First-principles data

* CuLa₂Ge (Fm3̄m): AM05 computed band gap 0.0 eV
* ordered CdS₀.₂₅Se₀.₂₅Te₀.₅ (Cm): HSE06 hybrid DFT computed band gap 1.0 eV
* SnHgCu₂S₂Te₂ (C2): HSE06 hybrid DFT (remark: doubtful) computed band gap 0.6 eV
* AuCu4 (I4/mmm): HSE06 hybrid DFT computed band gap 0.0 eV
* Al₂Pt₂LaSc (P3̄m1), at 12 GPa: HSE06 hybrid DFT computed band gap 0.0 eV
* ZnAt₂ (C2/c): DD-RSH-CAM computed band gap 3.9 eV
* PbSrS₂O₈ (P3̄m1), on the lattice of SrCaS2O8: DFT (PBEsol) computed band gap 4.4 eV
* In₂LiSbS₂ (I4̄m2): DFT-LDA computed band gap 0.0 eV
* RhAgRbKF₆ (F4̄3m): r2SCAN meta-GGA computed band gap 2.0 eV
* La2NiCuC (P4/mmm): r2SCAN+rVV10 computed band gap 0.0 eV
* FeGa2Se4 (P-42m): optB88-vdW (remark: not the ground state) computed band gap 0.0 eV
* InLaF₆ (Fm3̄m), +2% biaxial strain in the (001) plane, other dimensions held: DFT-LDA computed band gap 5.6 eV
* WSrF₆ (P312): DFT (PBEsol) computed band gap 0.0 eV
* GaLa₂Ge (Fm3̄m): AM05 computed band gap 0.0 eV
* SnSb₂Te₄ (R3̄m), -1% uniaxial strain along [1-100]: LC-ωPBE computed band gap 3.5 eV
* Ag2CdSnTe4 (I-42m): HSE06 hybrid DFT computed band gap 0.6 eV
* TaIrNi (P63/mmc): HISS computed band gap 0.0 eV
* GaTi₃ (I4/mmm): r2SCAN meta-GGA computed band gap 0.0 eV
* AgPtTi (I4mm): SCAN+rVV10 computed band gap 0.0 eV
* Ir5LiAl4 (P4/mmm), on the lattice of Ir5ZnAl4: r2SCAN meta-GGA computed band gap 0.0 eV
* ordered In₀.₂₅Ga₀.₅Al₀.₂₅P (P4̄2m), +1% biaxial strain in the (001) plane: DD-r2SCANH computed band gap 2.1 eV
* Al2Se5 (I4/m): WC computed band gap 1.6 eV
* ordered BeHgS₀.₅Te₁.₅ (Pmm2), -3% biaxial strain in the (001) plane: HSE06 hybrid DFT computed band gap 0.8 eV
* InZn₃ScO₆ (R3m), at 8 GPa: HSE12s+SOC computed band gap 3.6 eV
* ordered In₀.₄Ga₀.₆N (Imm2): HSE06 hybrid DFT computed band gap 1.6 eV; vs experiment: In0.4Ga0.6N (alloy, P63mc): band gap 2.05 eV (film, optical transmission)
* NiNbB (P6̄2m): HSE06 hybrid DFT computed band gap 0.0 eV
* Ca2ScIO6 (R3): LC-ωPBE computed band gap 9.2 eV
* MoWTaP₃ (Cm): HSE06 hybrid DFT computed band gap 0.0 eV
* AlNi₂Pd (P4/mmm), at 7.5 GPa: HSE06 hybrid DFT computed band gap 0.0 eV
* ferroelectric LiTaO3 (R3c), +1.6% biaxial strain in the (10-10) plane, other dimensions held: HSE06 hybrid DFT computed band gap 5.3 eV; vs experiment: unstrained LiTaO3 (R3c): band gap 4.71 eV (UV absorption edge)
* AuNa₄IBrCl (P2/m), +0.8% uniaxial strain along [001]: PBE0 computed band gap 3.5 eV
* Heusler AlNi₂Ta, +1% biaxial strain in the (001) plane, other dimensions held: WC computed band gap 0.0 eV; vs experiment: unstrained AlNi2Ta (Heusler, Fm-3m): band gap 0 eV (a metal, no gap)